First-principles data

HSE06 predicts that Y3RuO6 in R-3 (remark: doubtful) has a calculated widest gap near the Fermi level of 2.141 eV.
Measurements on Zn2MgO3 (alloy, P63mc) find a band gap of 3.99 eV (film, optical transmission). PBE0 gives trigonal Zn2MgO3 in P3m1, No. 156 a calculated widest gap near the Fermi level of 3.666 eV and a calculated gap between filled and empty levels of 3.666 eV.
Experiment gives TiS3 (P21/m) an optical gap of 1.07 eV (at an unstated temperature, from the photocurrent's spectrum, on interconnected ribbons). HSE06 predicts that a Co substitutional on Ti (CoTi) in monoclinic titanium trisulphide (TiS3) in P2_1/m, No. 11 (doped with 12.5% cobalt) (remark: doubtful: the run may have ended in a false, metastable or unconverged electronic or spin state) has a calculated widest gap near the Fermi level of 1.007 eV, a calculated gap between filled and empty levels of 0.000 eV and a largest spin moment on one atom of 0.123 μB.
PBEsol predicts that triclinic PtCuF6 in P-1, No. 2 has a calculated widest gap near the Fermi level of 1.382 eV and a calculated gap between filled and empty levels of 0.105 eV.
PBE0-1/3 gives Rb2InBiI6 in R3 a calculated widest gap near the Fermi level of 3.061 eV and a calculated gap between filled and empty levels of 3.061 eV.
sX-LDA predicts that an ultrathin sheet of SiBiTe3 has a calculated widest gap near the Fermi level of 1.631 eV and a calculated gap between filled and empty levels of 1.631 eV.
optPBE-vdW gives orthorhombic SnSi7C8 in Pmm2, No. 25 a calculated widest gap near the Fermi level of 1.116 eV and a calculated gap between filled and empty levels of 1.116 eV.
HSE06 gives a neutral Cd vacancy (VCd) (site 2 of 4) in trigonal Hg3Cd4MgS8 in P3m1, No. 156 (48-atom supercell) (remark: doubtful: the moment doesn't fit the electron count, so bands are partly filled on this k-mesh) a calculated widest gap near the Fermi level of 1.087 eV, a calculated gap between filled and empty levels of 0.000 eV, a net spin moment of the cell of 1 μB and a largest spin moment on one atom of 0.414 μB.
r2SCANh gives a Pt substitutional on Hf (PtHf) (site 2 of 3) in monoclinic ZrHf3S7Se in Pm, No. 6 (1 out of 6) a calculated widest gap near the Fermi level of 1.385 eV and a calculated gap between filled and empty levels of 1.385 eV.
HSE06 gives a Cl substitutional on F (ClF) (site 3 of 3) in orthorhombic Sn2BaF5I in Pmma, No. 51 (1 out of 20) a calculated widest gap near the Fermi level of 3.289 eV and a calculated gap between filled and empty levels of 3.289 eV.
Experiment gives HgO (Pnma) a band gap of 1.9 eV (montroydite). HISS predicts that orthorhombic mercury monoxide has a calculated widest gap near the Fermi level of 2.997 eV and a calculated gap between filled and empty levels of 2.997 eV.
TPSSh gives a neutral Cs vacancy in CsAsH2 in Cm (48-atom cell) (remark: doubtful: the k-mesh, or the interpolation on it, may be too coarse) a calculated widest gap near the Fermi level of 2.324 eV.